Formula  Space group  Case  Functional  Result  measured
CoCu2In2  P3m1  -  DFT (PBEsol)  unit-cell parameter a 4.137 Å; c-axis lattice parameter 5.347 Å; ρ 8.709 g/cm³; mean nearest-neighbor separation 2.514 Å; shortest In–neighbor distance in the first coordination shell 2.533 Å; d_max from In to its first coordination shell 3.066 Å  -
MgZr2In3  P4/mmm  -  DFT (r2SCAN)  unit-cell parameter a 3.160 Å; c-axis lattice parameter 13.29 Å; ρ 6.899 g/cm³; mean nearest-neighbor separation 3.138 Å; average distance from Zr to its 12 nearest neighbors 3.145 Å  -
SnSb3  Pmm2  -  DFT (r2SCAN)  unit-cell parameter a 4.300 Å; b lattice parameter 6.081 Å; c-axis lattice parameter 4.658 Å; ρ 6.599 g/cm³; mean nearest-neighbor separation 2.915 Å; average distance from Sb to its 6 nearest neighbors 3.140 Å  -
Ga3Al2N2P3  I-4m2  -  DFT (r2SCAN)  unit-cell parameter a 3.587 Å; c-axis lattice parameter 24.95 Å; ρ 3.974 g/cm³; mean nearest-neighbor separation 2.134 Å  -
Ge4Sn2S4TeSe  Cm  -  DFT (PBEsol)  unit-cell parameter a 21.09 Å; b lattice parameter 3.944 Å; c-axis lattice parameter 6.810 Å; ρ 5.339 g/cm³; mean nearest-neighbor separation 2.663 Å; ∠(a, c) of the conventional cell 108.6 °  -
brownmillerite Ca2Al2O5  -  -  DFT (r2SCAN)  unit-cell parameter a 14.37 Å; b lattice parameter 5.404 Å; c-axis lattice parameter 5.228 Å; ρ 3.502 g/cm³; mean nearest-neighbor separation 1.922 Å  a = 14.469 Å (powder, Rietveld refinement, on the paper's own axes), density 3.481 g/cm³ (X-ray density)
Cu2ZrP2  P-3m1  +1.5% [0001] uniaxial strain  DFT (r2SCAN)  unit-cell parameter a 3.786 Å; c-axis lattice parameter 6.251 Å; ρ 5.997 g/cm³; mean nearest-neighbor separation 2.375 Å; shortest P–neighbor distance in the first coordination shell 2.296 Å; d_max from P to its first coordination shell 2.693 Å  -
hexagonal perovskite BaNiO3  -  +2% isotropic strain within the (0001) plane  DFT (r2SCAN)  unit-cell parameter a 5.762 Å; c-axis lattice parameter 4.755 Å; ρ 5.926 g/cm³; mean nearest-neighbor separation 2.074 Å; shortest Ba–neighbor distance in the first coordination shell 2.890 Å; d_max from Ba to its first coordination shell 3.033 Å  unstrained BaNiO3 (P63/mmc): a = 5.629, c = 4.811 Å (diffraction)